Simulation summary

AlAuTi in #194
functional: r2SCAN, from the Fermi surface
mean plasma energy ħω_p: 2.82 eV

HfCdF₆ in #148
functional: r²SCAN
magnetic moment per atom: 0.0 Bohr magnetons per atom

Bi₂Sr₂ICl in #129
functional: rev-vdW-DF2
computed E_gap: 0.0 eV

C15 Pt₂Y
functional: r2SCAN, from the optical spectrum
free-carrier plasma frequency ωp: 3.73 eV

thallium(I) hexafluorosilicate in #216
functional: r²SCAN
volumetric mass density: 5.39 g/cm3
cohesive energy (E_coh): 4.38 eV per atom
experimental value: Tl2SiF6 (Fm-3m): density = 5.72 g/cm³

trilithium vanadate in #121
functional: r²SCAN
V/N: 10 Å³ per atom
experimental value: Li3VO4 (Pmn21): volume = 10.65 Å³/atom (diffraction)

Sr₄H₄I₃Br in #156
functional: DD-r2SCANH with spin-orbit coupling
lowest direct band-to-band transition energy minus band gap in DD-r2SCANH: 0.62 eV

ScBiO₄ in #13
functional: r²SCAN
formation enthalpy: -2.1 eV per atom

zirconium(II) chloride in #194, carriers: electrons
functional: HSE06 with spin-orbit coupling where it matters
conduction-band effective mass: 0.79 mₑ

Ti₃Sc₂C₅ in #166
functional: r²SCAN
magnetic moment per atom: 0.0 Bohr magnetons per atom

silver antimony disulfide in #36
functional: r2SCAN+rVV10
V/N: 23 Å³ per atom
experimental value: AgSbS2 (C2/c): volume = 23.17 Å³/atom (diffraction)

CrAlO₃ in #148
functional: r2SCAN+rVV10
conduction-band effective mass: 6.04 mₑ

Ga₃PtSr in #63
functional: r²SCAN
bulk resistivity at room temperature: 24 μΩ-cm

calcia in #194
functional: r2SCAN+rVV10
volumetric mass density: 3.40 g/cm3
decomposition energy (negative if stable): 58 meV atom⁻¹
cohesive energy (E_coh): 5.75 eV per atom
experimental value: CaO (Fm-3m): cohesive energy = 1062 kJ/mol (heats of formation); CaO (cubic, Fm-3m): density = 3.34 g/cm³ (298 K)

AlWSc₂C₂ in #194
functional: r2SCAN, for the best-conducting or the mean polarisation
remark: above a zero of ε1 at 2.82 eV that is too damped to count
ħω_p of the lowest plasmon (most conductive polarisation or polarisation average): 17.97 eV

CuPd₆Y₂Lu₇ in #123
functional: r²SCAN
maximum zone-center phonon frequency without the nonanalytic correction: 140 cm⁻¹
lowest optical phonon frequency: 20 cm⁻¹
frequency ω for in-phase motion of yttrium and its periodic copies: 96 cm⁻¹

V₂Pd₃S₈ in #55
functional: r2SCAN with independent particles and HSE06's gap
theoretical maximum solar cell efficiency for a film 100 nm thick: 26.5 %

YAgS2 in P-3m1
functional: r2SCAN+rVV10
pressure dependence of the mean index of refraction d⟨n⟩/dP: 25.22 10⁻³ per GPa
maximum acousto-optical figure of merit n⁶p²/(ρv³) for longitudinal sound waves: 68.11 10⁻¹⁵ s³/kg
largest Brillouin scattering figure of merit n⁷p²/ρv: 3027 10⁻⁹ m² s/kg

Ni₂La in #139, element: Ni
functional: r2SCAN, initial state alone
average Ni 2p3/2 binding energy in the initial-state approximation: 852.32 eV
range of initial-state Ni 2p3/2 binding energies across sites: 0.02 eV

CoYSi in #62
functional: r²SCAN
maximum local magnetic moment: 1.09 μB
Js: 0.00 T
modulus of the electron spin polarization P(EF): 0.0 %
magnetic energy difference ΔE = E_other − EFM (lowest-energy other order): -40 meV per magnetic atom

W3Pt in P21/m
functional: r²SCAN
formation enthalpy: -0.1 eV per atom

FrHBr₂ in #12
functional: r²SCAN
formation enthalpy: -1.1 eV per atom

Zr₃Rb₄Se₁₄ in #15
functional: HSE06
computed smallest direct gap: 2.28 eV

HfLuO₃F in #4
functional: r2SCAN, of the electrons alone, at long wavelengths
refractive index n: 1.970
birefringence Δn: 0.107

TlLiCl₄ in #82
functional: r2SCAN+rVV10
low-frequency dielectric constant: 6

Al₃ZnPd₄ in #146
functional: r2SCAN, for the best-conducting or the mean polarisation
ħω_p of the lowest plasmon (most conductive polarisation or polarisation average): 18.02 eV

bismuth oxysulphide in #58
functional: r2SCAN+rVV10
DOS effective mass of electrons mde: 0.23 mₑ
smallest principal value of the conduction-band effective mass tensor: 0.18 mₑ
m*e along the heaviest axis: 0.37 mₑ
interband spacing to the next-higher band at the electron band edge: 0.75 eV
valence-band DOS effective mass: 3.20 mₑ
mh* along the lightest direction: 0.53 mₑ

B₃AsSe₆ in #148
functional: r2SCAN with independent particles and HSE06's gap, at long wavelengths
IPA birefringence Δn(0) in the static limit: 0.280
static refractive index in the independent-particle approximation: 2.13

Cd2ZnTeO6 in P21/c
functional: r²SCAN
magnetic moment per atom: 0.0 Bohr magnetons per atom

Zr₃As₂S in #166
functional: r²SCAN
r2SCAN resistivity of a square wire of width 8 nm at 300 K: 66.0 μΩ-cm

Nb₂CN in #59
functional: r²SCAN
formation enthalpy: -0.9 eV per atom

Cu₃KSe₃ in #223
functional: r²SCAN
volumetric mass density: 5.00 g/cm3
decomposition energy (negative if stable): 12 meV atom⁻¹
cohesive energy (E_coh): 3.38 eV per atom
Fermi-level density of states: 0.65 per eV per atom